compound, symmetry, case, theory, remark, result, observed
Ta3WHfC5, Imm2, -, SCAN, doubtful: it includes the strain energy of another functional's geometry, formation enthalpy -0.54 eV per atom, -
intermetallic CoAg, P63/mmc, -, r2SCAN, -, volume 14.4 Å3/atom, -
In4Se3S, R3m, -, r2SCAN, -, calculated Eg (direct) 0.770 eV, -
intermetallic TiMoCu, F-43m, same cell size and shape as TiMoAl, PBEsol, -, "near-Fermi-level density of states (DOS, window half-width ≈ 0.2 eV) 1.117 states/eV per atom; average electron speed at the Fermi level 1.778 10⁵ m/s; spin polarization near the Fermi level -30.65 %; largest atomic spin magnetic moment 1.265 Bohr magnetons", -
InCuOTe, Pmm2, at 0.5 GPa, PET-OMAD-S (machine-learned potential), -, volume 20.2 Å3/atom, -
TiF3, Pm-3m, -, LDA, -, "near-Fermi-level density of states (DOS, window half-width ≈ 0.4 eV) 0.573 states/eV per atom; spin polarization near the Fermi level 79.39 %; largest atomic spin magnetic moment 1.038 Bohr magnetons", -
FeGa2Te4, P-42m, +2% biaxial strain in the (001) plane, PBE, -, magnetization M 0.00 μB/atom, -
Ge7C5, R3, -, MS2, -, calculated Eg (direct) 0.922 eV, -
AlGa7PAs7, Cm, -, GFN1-xTB (tight binding), -, volume 23.5 Å3/atom, -
zinc oxide (ZnO), P63/mmc, -, HSE06+D3(BJ), -, calculated bandgap 2.33 eV, "ZnO (wurtzite, P63mc): band gap 3.2 eV"
sodium vanadium oxide (Na3VO4), I-42m, -, PBEsol, -, a 4.999 Å; unit-cell edge length c 9.506 Å; density 2.571 g/cc; average nearest-neighbor distance 1.938 Å; smallest first-neighbour distance of vanadium 1.722 Å; longest V–X distance (X = first-shell neighbor) 1.722 Å, Na3VO4 (cubic): density 2.722 g/cm³
lutetium ruthenium boride (LuRu3B2), P6/mmm, +3% equibiaxial strain in (0001), PET-OMat-S (machine-learned potential), -, volume 13.5 Å3/atom, unstrained LuRu3B2 (P6/mmm): volume 12.88 Å³/atom (diffraction)
platinum nickel titanium silicide (PtNi3Ti2Si2), Pm, -, SevenNet-l3i5 (machine-learned potential), -, polycrystalline shear modulus in the Voigt-Reuss-Hill approximation 46.48 GPa; E_Hill 128.0 GPa, -
In2TaVO8, Amm2, -1.2% uniaxial strain along [010], PBEsol, -, calculated bandgap 3.18 eV, -
ZrSn3S6Se2, Cm, -, PBEsol, -, density 4.620 g/cc; average nearest-neighbor distance 2.560 Å; a 12.76 Å; b 7.488 Å; unit-cell edge length c 7.327 Å; β angle of the conventional unit cell 125.0 deg, -
intermetallic YNi4Al8, I4/mmm, -, PBE, -, a 8.589 Å; unit-cell edge length c 5.091 Å, -
magnesium zinc oxide (Mg2ZnO3), P3m1, -0.8% equibiaxial strain in (0001), LDA, -, strain perpendicular to the (0001) plane 1.043 %, -
wurtzite BN, -, +2% [0001] uniaxial strain, PBEsol, -, strain energy per atom 7.114 meV atom⁻¹; uniaxial stress (tension positive) 19.45 GPa, -
intermetallic NiPt, R-3m, -, MACE-MPA-0 (machine-learned potential), -, relative energy E_rel (reference: P2 structure) 7.36 meV atom⁻¹, -
AgB4Ge, Pmmm, -, PBE, -, formation enthalpy 0.55 eV per atom, -
aluminum tin tungsten oxide (Al2SnWO8), Cm, [100]–[010] shear strain: +3.38%, PBE, -, average nearest-neighbor distance 1.852 Å; smallest first-neighbour distance of oxygen 1.721 Å; longest O–X distance (X = first-shell neighbor) 2.148 Å, -
ScAlO3, R3c, -, GW (G0W0 from PBE), -, calculated Eg (direct) 7.473 eV, -
ordered AlP0.5As0.5, R3m, -, PBE, doubtful: it includes the strain energy of another functional's geometry, formation enthalpy -0.54 eV per atom, -
barium lanthanum iron oxide (BaLaFe2O6), Fm-3m, ↑↓↑↓ spin stacking of (111) planes, optB88-vdW, doubtful: it includes the strain energy of another functional's geometry, E − EFM (reference started ferromagnetic) 209.9 meV per Fe atom, -